Hf2SeSF4 (P4/mmm, no. 123)
functional: PBE
formation enthalpy: -2.71 eV/atom

RuAl2 (I4/mmm)
functional: PBEsol
second-order elastic constant C44: 172.8 GPa
polycrystalline Poisson's ratio ν (Hill average): 0.213
speed of sound (longitudinal, polycrystalline): 7.449 km s⁻¹
transverse elastic wave velocity in the polycrystal: 4.499 km s⁻¹
Debye temperature from elastic wave velocities: 619.1 K
experiment: RuAl2 (orthorhombic TiSi2 type, Fddd): Debye temperature = 520 K (ceramic, from elastic constants, ultrasonic pulse echo)

Ag2InSn (P3m1, no. 156)
functional: RPBE
remark: doubtful
density of states within about 0.2 eV of the Fermi energy: 0.314 states/eV per atom

TiSn3Se8 (R-3m, no. 166)
functional: WC
density of states within about 0.4 eV of the Fermi energy: 0.452 states/eV per atom

Hf4ZrS10 (C2/m)
functional: SevenNet-l3i5 (machine-learned potential)
Voigt–Reuss–Hill shear modulus: 36.01 GPa
polycrystalline Young's modulus (Hill): 96.72 GPa
polycrystalline Poisson's ratio ν (Hill average): 0.343
speed of sound (longitudinal, polycrystalline): 4.859 km s⁻¹
transverse elastic wave velocity in the polycrystal: 2.376 km s⁻¹
Debye temperature from elastic wave velocities: 295.0 K

cubic perovskite RbZnF3
functional: r2SCAN+D3(BJ)
low-frequency dielectric constant: 7.3

hcp Ni (P63/mmc)
functional: r2SCAN
wavenumber of the lowest-lying optical phonon at the Brillouin zone centre (negative if imaginary): 111.1 cm^-1

CdSnSe2 (P-6m2, no. 187)
functional: r2SCAN+rVV10
unit cell dimension a: 4.201 angstrom
unit-cell edge length c: 17.75 angstrom
ρ_calc: 4.763 g/cm3
average nearest-neighbour interatomic distance: 2.662 angstrom
distance from selenium to the closest atom in its first coordination shell: 2.530 angstrom
distance from Se to its farthest first-shell neighbor: 2.925 angstrom

ordered In0.75Ga0.25S, 2D sheet, +0.5% biaxial strain in its plane
functional: PBE+D3
conduction-band effective mass: 0.24 m_0

AlN (Pa-3)
functional: revPBE+D3(BJ)
calculated band gap: 2.39 eV
experiment: AlN (hexagonal): band gap = 6.2 eV (300 K, direct)

CuMnP (P4/nmm, no. 129)
functional: PBEsol
remark: doubtful: it includes the strain energy of another functional's geometry
formation enthalpy: -0.26 eV/atom

TiFe3B4 (Cmcm)
functional: PBE
formation enthalpy: -0.45 eV/atom

SnSi2Ge3 (C222_1, no. 20)
functional: PBEsol
formation enthalpy: 0.05 eV/atom

2H-WTe2
functional: rVV10
unit cell dimension a: 3.606 angstrom
unit-cell edge length c: 14.29 angstrom
ρ_calc: 9.060 g/cm3
average nearest-neighbour interatomic distance: 2.774 angstrom
experiment: WTe2 (orthorhombic, Pmn21): density = 9.44 g/cm³

Sc2H3P3O9 (P6_3/m, no. 176)
functional: PBE
V/N: 14.5 Å³ per atom
experiment: volume = 13.52 Å³/atom (293 K, diffraction)

HfTa2WC4 (R3m), -2% biaxial strain in the (0001) plane
functional: PBEsol
calculated band gap: 0.00 eV

LiCaMg2 (P4/mmm, no. 123)
functional: PBE
unit cell dimension a: 3.614 angstrom
unit-cell edge length c: 7.909 angstrom
ρ_calc: 1.537 g/cm3
average nearest-neighbour interatomic distance: 3.131 angstrom
distance from calcium to the closest atom in its first coordination shell: 3.472 angstrom
distance from Ca to its farthest first-shell neighbor: 3.955 angstrom

ordered CoGe0.5Si0.5 (P2_1, no. 4), +2.4% uniaxial strain along [001], other dimensions held
functional: PBEsol
average nearest-neighbour interatomic distance: 2.326 angstrom
distance from silicon to the closest atom in its first coordination shell: 2.307 angstrom
distance from Si to its farthest first-shell neighbor: 2.843 angstrom

Al4SiO8 (C2/m, no. 12), at 1.5 GPa
functional: HSE06@PBE
calculated band gap: 6.74 eV
experiment: Al4SiO8 (mullite, Pbam) at ambient pressure: band gap = 7.7 eV (single crystal, 2:1-mullite)

GeC (P3m1, no. 156)
functional: WC
calculated lowest direct bandgap: 3.121 eV

Cd2MgS2Se (Imm2, no. 44)
functional: PET-OMAD-S (machine-learned potential)
formation enthalpy: -0.84 eV/atom

ordered Cd0.5Zn0.5SnO2 (P4mm, no. 99)
functional: SevenNet-0+D3(BJ) (machine-learned potential)
remark: without LO-TO splitting
highest Γ-point phonon frequency: 467 cm^-1

Hf4Al2CN (P-3m1)
functional: PBEsol
ρ_calc: 10.43 g/cm3
average nearest-neighbour interatomic distance: 2.409 angstrom
unit cell dimension a: 3.206 angstrom
unit-cell edge length c: 14.20 angstrom
average distance from the Hf site to its 3 nearest neighbors: 2.231 angstrom

La2Ni2GaAs (Imm2, no. 44)
functional: optB88-vdW
density of states within about 0.2 eV of the Fermi energy: 0.652 states/eV per atom